[r²SCAN] Ti6FeSi2 in P-62m: Ti–Fe nearest-neighbor distance = 2.38 angstrom, Ti–Si nearest-neighbor distance = 2.67 angstrom
[r²SCAN] RhPtZn6 in Pmm2: Zn–Zn nearest-neighbor distance = 2.56 angstrom, Rh–Zn nearest-neighbor distance = 2.61 angstrom, Pt–Zn nearest-neighbor distance = 2.63 angstrom
[r2SCAN+rVV10 shifted to the HSE06 gap] BaCaBiBr in R-3m: static index of refraction (electronic only) = 2.44, high-frequency relative permittivity = 5.95, optical constant n at 589 nm = 2.79, long-wavelength Δn = 0.034, birefringence (λ = 589 nm) = 0.106, photon energy at which the direct absorption coefficient reaches 1 μm⁻¹ = 2.59 eV
[r²SCAN] Lu5In3 in P63/mcm: 5d-projected local density of states at the Fermi level per eV per lutetium atom = 1.14, 4f-projected local density of states at the Fermi level per eV per lutetium atom = 0.003, 5s-projected local density of states at the Fermi level per eV per indium atom = 0.019, 5p-projected local density of states at the Fermi level per eV per indium atom = 0.69
[r²SCAN] Tm2NiSn6 in Cmmm: ⟨q_Bader⟩(Tm) = 1.47 e, ⟨q_Bader⟩(Ni) = -0.53 e, ⟨q_Bader⟩(Sn) = -0.40 e
[r²SCAN] Ca2Ag2Au in C2/m: volume = 24.3 Å^3/atom
[r²SCAN] Ti2FePd in P4/mmm: per-atom electron population of the occupied Ti(3d) states = 2.9, normalized first moment of the occupied Ti 3d projected density of states about EF = -2.16 eV, per-atom electron population of the occupied Fe(3d) states = 6.9, normalized first moment of the occupied Fe 3d projected density of states about EF = -2.25 eV, per-atom electron population of the occupied Pd(4d) states = 9.2, normalized first moment of the occupied Pd 4d projected density of states about EF = -3.99 eV
[r²SCAN] Pd5AuSi in P4/mmm: ε′(633 nm) = -6.8, imaginary permittivity ε″ at 633 nm = 17
[r2SCAN+U] Sr3Cu2RuO9 in P-3m1: worst-axis ρ0λ = 514 ×10⁻¹⁶ Ω m²
[r²SCAN] cesium tetrafluoroaluminate in I4/mcm: volume = 15.6 Å^3/atom; vs measured: CsAlF4 (P-62m): volume = 16.12 Å³/atom (diffraction)
[r²SCAN] CdNpO4 in Cmmm: ΔEf = -2.48 eV/atom
[r²SCAN] Mn4Fe2Ga3 in P-3m1: DOS at the Fermi level = 0.57 per eV per atom
[r²SCAN] YCo4B4 in P42/n: B–B nearest-neighbor distance = 1.77 angstrom, Co–B nearest-neighbor distance = 1.97 angstrom, Y–B nearest-neighbor distance = 2.74 angstrom
[r²SCAN] AgMg2InS4 in I-42m: shear modulus G = 17.8 GPa, E-modulus = 48.5 GPa, Poisson's coefficient ν = 0.36, D_calc = 3.51 g/cm^3, bulk modulus = 59.1 GPa, universal anisotropy index A^U = 1.3
[r²SCAN] Lu3Cu3Ga8 in Immm: ΔEf = -0.47 eV/atom
[HSE06] ZnMnTi2O6 in R3: size of the largest magnetic moment inside any manganese atomic sphere = 4.17 Bohr magnetons
[r²SCAN] Pt7Ge in Fm-3m: electric field gradient (EFG) Vzz at germanium nuclei = 0.00 ×10²¹ V/m²
[r2SCAN+U+rVV10 shifted to the HSE06 gap] KMoCl6 in Cm: static index of refraction (electronic only) = 2.16, high-frequency relative permittivity = 4.68, optical constant n at 589 nm = 2.92, long-wavelength Δn = 0.206, birefringence (λ = 589 nm) = 0.716, photon energy at which the direct absorption coefficient reaches 1 μm⁻¹ = 1.72 eV
[r²SCAN] Sr2Pt4InAs3 in P-4m2: per-atom electron population of the occupied Pt(5d) states = 9.0, normalized first moment of the occupied Pt 5d projected density of states about EF = -3.49 eV, per-atom electron population of the occupied In(5s) states = 1.3, normalized first moment of the occupied In 5s projected density of states about EF = -6.04 eV, per-atom electron population of the occupied In(5p) states = 2.1, normalized first moment of the occupied In 5p projected density of states about EF = -3.52 eV
[r²SCAN] Ca3Ag2In7 in R-3m: DOS at the Fermi level = 0.36 per eV per atom
[r2SCAN+rVV10] C14H16CdCl4N2 in P21/c: volume = 11.9 Å^3/atom
[r2SCAN+U] KLuFeO3 in Cmcm: separation of the two highest valence bands in the VBM spin channel = 0.00 eV
[r²SCAN] VFeB3 in Cmcm: average QTAIM atomic volume of V = 7.8 Å³, average QTAIM atomic volume of Fe = 9.0 Å³, average QTAIM atomic volume of B = 7.5 Å³
[r²SCAN] Li2DyIO6 in R-3: I–O nearest-neighbor distance = 1.88 angstrom, Li–O nearest-neighbor distance = 1.96 angstrom, Dy–O nearest-neighbor distance = 2.26 angstrom
[r²SCAN] Ru2Rh3 in C2/m: electric field gradient (EFG) Vzz at ruthenium nuclei = -1.31 ×10²¹ V/m², η of the EFG at Ru = 0.33, magnitude of e²qQ/h at the Ru site = 14.6 MHz, highest NQR transition frequency for Ru = 4.30 MHz
[r2SCAN+rVV10] C18H15BrO3 in P-1: per-atom electron population of the occupied C(2p) states = 2.8, VBM-referenced center of mass of the occupied C 2p partial DOS = -4.43 eV, per-atom electron population of the occupied H(1s) states = 0.7, VBM-referenced center of mass of the occupied H 1s partial DOS = -4.89 eV, per-atom electron population of the occupied O(2p) states = 4.4, VBM-referenced center of mass of the occupied O 2p partial DOS = -3.92 eV
[r2SCAN+rVV10] Ba2SrPd4Sb3 in P-4m2: L* (CIELAB colour) = 68, CIELAB a* = 5, CIE 1976 b* coordinate = 0.00, CIELAB chroma C* = 5
[r2SCAN+rVV10] CuGa2AsTe2 in I-4m2: average QTAIM atomic volume of Cu = 16.4 Å³, average QTAIM atomic volume of Ga = 17.6 Å³, average QTAIM atomic volume of As = 29.6 Å³, average QTAIM atomic volume of Te = 35.5 Å³
[r²SCAN] CeMg2TiN4 in Pmn21: per-atom electron population of the occupied N(2p) states = 4.3, VBM-referenced center of mass of the occupied N 2p partial DOS = -1.94 eV
[HSE06] heazlewoodite-type trinickel diselenide: calculated band gap = 0.00 eV
[r²SCAN] MnNiRh4Ga2 in P4/mmm: electric field gradient (EFG) Vzz at manganese nuclei = -0.28 ×10²¹ V/m², η of the EFG at Mn = 0.00, magnitude of e²qQ/h at the Mn site = 2.25 MHz, highest NQR transition frequency for Mn = 0.674 MHz, electric field gradient (EFG) Vzz at nickel nuclei = 0.65 ×10²¹ V/m², η of the EFG at Ni = 0.00
[r2SCAN+rVV10] Rb2CaThS4 in P2/m: energy spacing of the two uppermost valence bands = 0.01 eV